DFT results

Ba$_{5}$CaO$_{18}$Sr$_{2}$Ta$_{4}$ (P$\bar{6}$, hexagonal) by DFT-r2SCAN → cell volume per atom 16.3 Å³ per atom
S$_{5}$Ti$_{4}$ (I4/m, tetragonal) by DFT-PBEsol → cell volume per atom 15.6 Å³ per atom
Mg3ZnGe4As8 (P1) by DFT-HSE06 → cell volume per atom 24.3 Å³ per atom
Zr2N (P42/mnm) by PET-OMat-S (machine-learned potential) → cell volume per atom 16.2 Å³ per atom
LiNO2 (Imm2, no. 44) by DFT-r2SCAN → cell volume per atom 9.9 Å³ per atom
Ca2ScAg3 (P4/mmm) by DFT-r2SCAN → cell volume per atom 23.1 Å³ per atom
AgBr$_{2}$Cs (R$\bar{3}$m, rhombohedral) by DFT (LDA) → cell volume per atom 30.0 Å³ per atom [experiment: AgBr2Cs (Cmcm): volume 33.86 Å³/atom (diffraction)]
COTi$_{4}$ (P2/m, monoclinic) by MS0 → cell volume per atom 12.6 Å³ per atom
Ba2Y2AsP (Imma) by r2SCAN+rVV10 → cell volume per atom 35.8 Å³ per atom
Ti4Zr3VGe4 (I-42m) by HSE12s+SOC → cell volume per atom 17.5 Å³ per atom
CaPtGeSi2 (I4mm) by MS2 → cell volume per atom 18.2 Å³ per atom
CaCoGaLa (F$\bar{4}$3m, cubic) by DFT (LDA) (remark: not the ground state; doubtful) → cell volume per atom 21.0 Å³ per atom
Pb$_{4}$S$_{4}$SeSn (R$\bar{3}$m, rhombohedral), -1% biaxial strain in the (0001) plane by DFT-PBEsol → cell volume per atom 25.6 Å³ per atom
InAsO3 (R3m) by DFT (LDA) → cell volume per atom 15.0 Å³ per atom
monoclinic CaGe$_{2}$O$_{5}$ by r2SCAN+rVV10 → cell volume per atom 11.3 Å³ per atom [experiment: CaGe2O5 (P1): volume 11.28 Å³/atom (diffraction)]
Cd2Be2S3Se (R3m), -1.5% uniaxial strain along [1-100] by MACE-MPA-0 (machine-learned potential) → cell volume per atom 20.7 Å³ per atom
2H-SZn, -1.5% uniaxial strain along [1-100] by PET-OMAD-S+D3(BJ) (machine-learned potential) → cell volume per atom 18.6 Å³ per atom [experiment: unstrained SZn (P63mc): volume 19.81 Å³/atom (diffraction)]
AlGa$_{3}$P$_{2}$Bi$_{2}$ (C2, monoclinic) by DFT-PBEsol → cell volume per atom 25.2 Å³ per atom
AlCoMn$_{2}$ (F$\bar{4}$3m, cubic), +1.5% biaxial strain in the (110) plane by DFT-r2SCAN (remark: doubtful: the run may have ended in a false, metastable or unconverged electronic or spin state) → cell volume per atom 13.1 Å³ per atom
Co$_{2}$RuW (I$\bar{4}$m2, tetragonal) by HSE12s (remark: doubtful) → cell volume per atom 13.5 Å³ per atom
GeSbSc$_{2}$ (R$\bar{3}$m, rhombohedral) by DFT-HSE06 → cell volume per atom 23.0 Å³ per atom
BaCu$_{2}$Si (P6$_{3}$/mmc, hexagonal) by OFR2 → cell volume per atom 20.7 Å³ per atom
BiO$_{4}$Ta (P2/c, monoclinic) by DFT-PBEsol → cell volume per atom 13.2 Å³ per atom [experiment: BiO4Ta (Pnna): volume 13.72 Å³/atom (diffraction)]
ordered Al$_{0.25}$Ga$_{0.75}$Se$_{2}$ (P1, triclinic) by r2SCAN+D3(BJ) → cell volume per atom 25.8 Å³ per atom